Computed values

PET-OMat-S+D3(BJ) (machine-learned potential) predicts that C2H18CdN2O12S2 in P-1 (ε_biax = +0.8% in the (001) plane) has a volume per atom of 9 A^3/atom. As measured, unstrained C2H18CdN2O12S2 (P-1) has a volume of 9.09 Å³/atom (293 K, diffraction).

r2SCAN predicts that AgNiRh5 in R3m has a volume per atom of 14 A^3/atom.

r2SCAN+D3(BJ) gives PtS3Se3Sn2 in P3m1 (ε_biax = +1.6% in the (0001) plane) a volume per atom of 23 A^3/atom.

rVV10 predicts that C2HCl5 in Pnma ([001] axis strained uniaxially by +2.4%) has a volume per atom of 21 A^3/atom.

r2SCAN gives MoNTa in P4/nmm ([001] axis strained uniaxially by -2%) a volume per atom of 12 A^3/atom. As measured, unstrained MoNTa (P4/nmm) has a volume of 12.34 Å³/atom (diffraction).

r2SCAN gives AlMgScTe4 in I-4 ([110] axis strained uniaxially by +1%) a volume per atom of 35 A^3/atom.

PBEsol gives Ni4Pd2Pt in R3m (spin polarization neglected) a volume per atom of 12 A^3/atom.

PBEsol gives Al4CuNi2 in R-3m a volume per atom of 13 A^3/atom.

r2SCAN gives MgCd2Hg2Te5 in I-4m2 (-2% uniaxial strain along [001]) a volume per atom of 35 A^3/atom.

PET-OMat-S+D3(BJ) (machine-learned potential) predicts that C12H12O4 in C2/m (remark: doubtful: it relaxed to a cell whose proportions differ from the given one's by over 8%) has a volume per atom of 9 A^3/atom. Experimentally, C12H12O4 (C2/m) has a volume of 9.20 Å³/atom (293 K, diffraction).

PBEsol predicts that Ag3Al2Sr in P6/mmm ([0001] axis strained uniaxially by +3%) has a volume per atom of 20 A^3/atom.

PBEsol predicts that Rh8Ru in I4/mmm (ε_biax = -2% in the (001) plane) has a volume per atom of 13 A^3/atom.

PBEsol gives Co2In in P63/mmc a volume per atom of 13 A^3/atom.

r2SCAN predicts that ScTa2In4 in I4/mmm has a volume per atom of 21 A^3/atom.

PBEsol gives GeHfTi in P4/nmm a volume per atom of 17 A^3/atom.

r2SCAN gives SrCaAu2Pb2 in P-3m1 a volume per atom of 27 A^3/atom.

r2SCAN predicts that Mo5Ta3 in P4/mmm has a volume per atom of 16 A^3/atom.

r2SCAN+rVV10 gives Co3CuTaW in R3m a volume per atom of 13 A^3/atom.

PBEsol gives Pt5PbGe in P4/mmm a volume per atom of 17 A^3/atom.

r2SCAN gives AlAsInSb in Pmm2 a volume per atom of 29 A^3/atom.

PBEsol gives Pb2Zn4SSe5 in P3m1 a volume per atom of 26 A^3/atom.

PBEsol predicts that InKSe2 in R-3m has a volume per atom of 27 A^3/atom. Experimentally, InKSe2 (C2/c) has a volume of 31.17 Å³/atom (diffraction).

r2SCAN gives Au3TeO3F3 in R3 a volume per atom of 16 A^3/atom.

SevenNet-0+D3(BJ) (machine-learned potential) predicts that Ag2InSbSe4 in C2 has a volume per atom of 29 A^3/atom.